Calculated properties

Q: What does r2SCAN+D3(BJ) give for triclinic GaHgBr4 (P-1, no. 2)?
A: The ΔHf is -1.00 eV/atom.

Q: What does HSE06+BSE give for rhombohedral ordered Ga0.5Al0.5N (R3m, no. 160)?
A: The n_BSE(589 nm) is 2.380.

Task: estimate the GGA-PBEsol result for RbTlSe (R3m).
Answer: c13 14.45 GPa, c33 24.49 GPa, c44 11.03 GPa, polycrystalline Poisson's ratio ν (Hill average) 0.310, longitudinal sound velocity vl (polycrystalline) 2.141 km/s and transverse acoustic velocity vT in polycrystalline form 1.123 km/s

Task: estimate the DD-RSH-CAM result for monoclinic ordered CuZn0.5Cd0.5VO4 (C2/m, no. 12) ((001) biaxial strain, ε = +3%).
Answer: theoretical min. direct gap 3.988 eV

Q: What does GGA-PBEsol give for CaPdAuZn (R3m)?
A: The average volume per atom is 19.9 Å³/atom.

Q: What does GGA-PBEsol give for orthorhombic SnMnBaSb (Cmcm, no. 63)?
A: The average volume per atom is 27.4 Å³/atom.

Q: What does GGA-PBEsol give for monoclinic In2ZnTe2Se2 (C2, no. 5)?
A: The K0 is 31 GPa.

In experiments on unstrained WZnBa2O6 (Fm-3m), the volume is 13.37 Å³/atom (diffraction).
Task: estimate the BLYP result for cubic WZnBa2O6 (Fm-3m, no. 225) ((110) biaxial strain, ε = +2.4%).
Answer: average volume per atom 15.0 Å³/atom

Q: What does r2SCAN meta-GGA give for Pd6CuAu2Zn3 (Cmmm)?
A: The average volume per atom is 14.6 Å³/atom.

Q: What does AM05 give for BaLaNi2As2 (P-3m1)?
A: The average volume per atom is 21.5 Å³/atom.

Task: estimate the WC result for YZnNiGe2 (F222).
Answer: density of states N(E) averaged over approximately EF ± 0.4 eV 0.250 states/eV per atom

Q: What does PET-OMat-S (machine-learned potential) give for cubic AlCo3 (Fm-3m, no. 225)?
A: The lowest zone-centre optic mode frequency (negative when imaginary) is 212.3 1/cm.

Q: What does r2SCAN-L give for orthorhombic Pt2Re (Cmcm, no. 63)?
A: The density of states N(E) averaged over approximately EF ± 0.2 eV is 0.708 states/eV per atom.

Q: What does r2SCAN+D3(BJ) give for triclinic As2OSeS (P1, no. 1) ((010) biaxial strain, ε = -1.6%)?
A: The theoretical min. direct gap is 1.140 eV.

Q: What does MACE-MPA-0 (machine-learned potential) give for monoclinic Bi2EuLi3S6 (C2/m, no. 12)?
A: The ΔHf is -1.03 eV/atom.

Q: What does GGA-PBEsol give for tetragonal ZnZrSc2 (P4mm, no. 99)?
A: The electrical resistivity at 300 K is 96.9 micro-ohm cm.

Task: estimate the GGA-PBEsol result for monoclinic V2MgO6 (C2/m, no. 12).
Answer: directionally averaged long-wavelength refractive index 2.024

Task: estimate the PET-MAD-S 1.6 (machine-learned potential) result for tetragonal Al3NP2 (P-4m2, no. 115).
Answer: ΔHf -0.78 eV/atom

Task: estimate the GGA-PBEsol result for L11 PdAg (R-3m).
Answer: basal-plane ρλ 7.580 10⁻¹⁶ Ω m² and ρ × λ parallel to the c axis 13.32 10⁻¹⁶ Ω m²

Task: estimate the GGA-PBEsol result for Mg2ZnO3 (P-6m2) (-1% biaxial strain in the (0001) plane).
Answer: lowest zone-centre optic mode frequency (negative when imaginary) 104.4 1/cm, directionally averaged lattice thermal conductivity κL at 300 K 23.38 W m⁻¹ K⁻¹, basal-plane (⊥ c) lattice thermal conductivity at T = 300 K 21.50 W m⁻¹ K⁻¹, c-axis κ_lat at 300 K 27.15 W m⁻¹ K⁻¹ and mean κ_lat of the monoisotopic crystal at T = 300 K 24.25 W m⁻¹ K⁻¹

Task: estimate the DFT-LDA result for orthorhombic Rb4HCl3 (Cmmm, no. 65) (remark: doubtful).
Answer: direction-averaged hole mass mh (harmonic mean) 3.640 m_e

Experiment gives unstrained TaKO3 (perovskite, Pm-3m) a band gap of 3.5 eV.
Q: What does HSE06 hybrid DFT give for cubic perovskite TaKO3 ([110]–[001] shear strain: +1.2%)?
A: The theoretical band-gap energy is 3.50 eV.

Task: estimate the MS-B86bl result for monoclinic WAs2 (C2/m, no. 12) ((001) biaxial strain, ε = -0.5%).
Answer: density of states N(E) averaged over approximately EF ± 0.2 eV 0.358 states/eV per atom, strain energy per atom 0.858 meV per atom and mean biaxial stress (tension positive) -1.607 GPa

Task: estimate the GGA-PBEsol result for pyrite-type CdO2 (-3.6% biaxial strain in (110), no Poisson relaxation).
Answer: εs 9.6